Simulation summary

crystal  symmetry  case  theory  remark  result  experiment
In$_{4}$AlP$_{2}$As$_{3}$  C2  -  PBEsol  -  longitudinal sound speed in the polycrystalline material 4.623 km s⁻¹; shear sound speed (polycrystalline) 2.515 km s⁻¹; Debye temperature derived from elastic moduli 282.9 K  -
HfZr  R-3m  -  PBE  -  mean atomic volume 22.9 Å^3/atom  -
TiRu3O8  Immm  -  PBEsol  -  formation energy from the elements -1.63 eV/atom  -
B20 nickel monosilicide  P2$_{1}$3  -  PBEsol  -  formation energy from the elements -0.50 eV/atom  NiSi (Pnma): formation enthalpy = -86.3 kJ/mol
InGa7Se8  P3m1  neutral Se vacancy (site 1 of 8), 48-atom cell, from the pure elements  LDA  doubtful: it includes the strain energy of another functional's geometry  formation enthalpy 3.18 eV  -
AlGa$_{7}$N$_{8}$  P3m1  -  MACE-MPA-0 (machine-learned potential)  -  mean atomic volume 11.6 Å^3/atom  -
Hf$_{2}$ZrS$_{4}$TeSe  Cm  -  HSE06@PBE  -  calculated band gap 1.15 eV  -
La$_{2}$YS$_{3}$  Immm  -  PBE  -  D(E) averaged from about 0.4 eV below to about 0.4 eV above E$_{F}$ 0.532 states/eV per atom; direction-averaged Drude plasma frequency 5.617 eV; ρ$_{0λ}$ averaged over transport directions 11.39 10⁻¹⁶ Ω m²; mixing energy relative to LaS and YS in the Fm$\bar{3}$m structure 14.32 meV/atom  -
SrCuFeO3  Amm2  -  rigid-ion Morse (force field)  doubtful: it relaxed to a cell whose proportions differ from the given one's by over 8%  mean atomic volume 12.6 Å^3/atom  -
B2 CoFe  Pm-3m  -  r²SCAN  -  density of states at the Fermi level 0.324 states/eV per atom; average Fermi velocity 6.366 10⁵ m/s; spin polarization ratio near the Fermi energy -12.17 %; largest on-site spin moment 3.112 μB  ordered moment = 2.9 μB (for Fe, ordered alloy, neutron diffraction and magnetometer)
molybdenum dinitride  P6$_{3}$/mmc  niobium substitutional on molybdenum (Nb$_{\mathrm{Mo}}$), 1 in 8  MACE-MPA-0 (machine-learned potential)  -  ΔE$_{sub}$ -1.40 eV  -
KAgO$_{2}$  P2$_{1}$/c  -  PBEsol  doubtful  mean clamped-ion dielectric constant 6.482; n$_{∞}$ (orientational average) 2.546  -
(1 0 0)-oriented CoNi$_{2}$ surface  C2/m  18.0 Å film  PBEsol  -  magnetization M 0.99 μB/atom  -
Ba7Ga4As9  Pmmn  -  PET-OMAD-S (machine-learned potential)  -  formation energy from the elements -0.90 eV/atom  -
chromium arsenide  -  (010) slab, about 7 Å thick, with P for the outermost As  PBE  -  D(E) averaged from about 0.2 eV below to about 0.2 eV above E$_{F}$ 0.718 states/eV per atom; spin polarization ratio near the Fermi energy 43.55 %; largest on-site spin moment 2.614 μB  -
GeSi$_{5}$N$_{8}$  Pm  oxygen substitutional on nitrogen (O$_{\mathrm{N}}$) (site 7 of 8), 1 in 16  vdW-DF  doubtful: it includes the strain energy of another functional's geometry  ΔE$_{sub}$ 1.21 eV  -